Compound, Symmetry, Case, Functional, Remark, Result, experimental value
monoclinic RbLiTeBr4Cl2, "C2, No. 5", -, HSE06, doubtful, hole mass (harmonic mean over directions) 4.032 m_e, -
orthorhombic MnTe2, "Cmce, No. 64", +0.8% (001) biaxial strain, LDA, -, volume 23.3 Å³/atom, unstrained MnTe2 (Pa-3): volume 27.89 Å³/atom (diffraction)
monoclinic Y2CoMnCSi2, "Cm, No. 8", -3% uniaxial deformation along [001], SevenNet-0 (machine-learned potential), -, volume 15.7 Å³/atom, -
cubic Zr3As4, "I-43d, No. 220", -, SevenNet-l3i5 (machine-learned potential), -, formation energy -0.92 eV/atom, -
orthorhombic AuRhGeS4, "Imma, No. 74", -, HSE06, -, lattice constant a 7.151 Å; lattice constant b 7.213 Å; lattice constant c 9.964 Å; density 6.471 g/cm³; mean distance to the nearest neighbour 2.373 Å; shortest distance from Au to its first shell of neighbours 2.414 Å, -
trigonal K6OSe2, "P-3m1, No. 164", sheared by +1.5% between the [1-100] and [0001] axes, PBEsol, -, onset of strong absorption (10 per μm) 2.953 eV; reflectance at 589 nm 14.71 %; refractive index at 589 nm 2.237; extinction coefficient at 589 nm 0.115; refractive index at 193 nm 1.153; extinction coefficient at 193 nm 1.284, -
Zn3Sb2, C2/m, -, PET-OMAD-S (machine-learned potential), -, formation energy 0.03 eV/atom, Zn3Sb2 (phase not stated): formation enthalpy -30.5 kJ/mol (298 K)
rock-salt BaS, -, +0.8% (111) biaxial strain, LDA, -, "energy relative to the unstrained cell 0.743 meV/atom; mean in-plane stress, positive in tension 0.592 GPa", -
cubic IrBiS, "P2_13, No. 198", -1.2% uniaxial deformation along [001], PET-OMat-S (machine-learned potential), -, volume 19.9 Å³/atom, -
rhombohedral C4Cl3CoO4Sn, "R3, No. 146", -, HSE06+D3, -, volume 21.1 Å³/atom, -
rhombohedral Pt3Zn4, "R-3m, No. 166", -, PBEsol, -, volume 15.1 Å³/atom, -
orthorhombic MoFeIr2, "Pmmm, No. 47", -, rSCAN, not the ground state; doubtful: it includes the strain energy of another functional's geometry, formation energy -0.24 eV/atom, -
rhombohedral AgCuF6, "R-3, No. 148", -, r2SCAN, -, volume 13.5 Å³/atom, -
tetragonal Hf4MnFe3, "P4/mmm, No. 123", at 2 GPa, r2SCAN, -, lattice constant a 3.114 Å; lattice constant c 12.51 Å; density 12.82 g/cm³; mean distance to the nearest neighbour 2.690 Å; shortest distance from Hf to its first shell of neighbours 2.678 Å; longest distance from Hf to its first shell of neighbours 2.721 Å, -
rhombohedral Mg2HfGeO6, "R3, No. 146", +1.2% uniaxial deformation along [0001], HSE06, -, "calculated smallest direct gap 5.962 eV; hole mass (harmonic mean over directions) 1.526 m_e; energy relative to the unstrained cell 0.970 meV/atom; uniaxial stress, positive in tension 2.715 GPa", -
tetragonal LiZn2AlSe4, "I-4, No. 82", -, rSCAN, -, formation energy -1.05 eV/atom, -
monoclinic La2ScInO6, "P2_1/c, No. 14", at 3 GPa, LDA, doubtful, hole mass (harmonic mean over directions) 1.296 m_e, -
Ti2ZrPd4Ge2Si2, Immm, -, PET-OMat-S (machine-learned potential), -, lowest optical phonon at the zone centre (negative if imaginary) 79.25 cm⁻¹, -
rhombohedral V3Cr2, "R-3m, No. 166", keeping the V3Mo2 lattice, PBEsol, -, density of states within about 0.2 eV of the Fermi level 1.211 states/eV per atom, -
La4RuAg3, Pmm2, -, HSE06, -, volume 27.9 Å³/atom, -
AlBiO3, C2/m, on the lattice of ScBiO3, N12, -, electron effective mass 0.85 m_e, -
orthorhombic Fe3CoPt4Ni4, "Pmm2, No. 25", -, PBEsol, -, volume 12.4 Å³/atom, -
tetragonal Fe3Ir4, "I4/mmm, No. 139", -, r2SCAN, -, magnetic moment 1.23 μB/atom, -
monoclinic TaW2Mo8, "C2/m, No. 12", -, SevenNet-l3i5 (machine-learned potential), -, formation energy -0.09 eV/atom, -
tetragonal Sr4Hf3O10, "I4/mmm, No. 139", at 5 GPa, TASK, -, hole mass (harmonic mean over directions) 1.402 m_e, -
rhombohedral Pb4GeTe5, "R-3m, No. 166", -, r2SCAN0, -, calculated band gap 1.73 eV, -
ZnIn2GeN4, I-42m, -, PBEsol, -, formation energy -0.15 eV/atom, -
Hf4ZrRh, P4/mmm, -0.5% uniaxial strain along [001], PBEsol, -, reflectance at 589 nm 54.99 %; refractive index at 589 nm 3.195; extinction coefficient at 589 nm 3.286; refractive index at 193 nm 1.337; extinction coefficient at 193 nm 2.348, -
monoclinic ZnN6, "C2, No. 5", at 6 GPa, PBEsol, -, onset of strong absorption (10 per μm) 3.324 eV; reflectance at 589 nm 17.26 %; refractive index at 589 nm 2.421; extinction coefficient at 589 nm 0.000; refractive index at 193 nm 0.889; extinction coefficient at 193 nm 2.011, -
orthorhombic CoPt2Ni5, "Cmmm, No. 65", -, PBEsol, -, magnetic moment 0.71 μB/atom, -
rhombohedral Co5PdFe2, "R3m, No. 160", -, r2SCAN, -, formation energy 0.04 eV/atom, -
tetragonal MgCu2TiTe4, "I-4, No. 82", -, LDA, doubtful, hole mass (harmonic mean over directions) 0.738 m_e, -